Simulation summary

4H-SiC (space group P6₃mc), -3.6% biaxial strain in the (0001) plane / Tersoff (force field) / mean atomic volume: 9.7 Å3/atom [measured: unstrained SiC (24-layer polytype, R3m): volume 10.37 Å³/atom (diffraction)]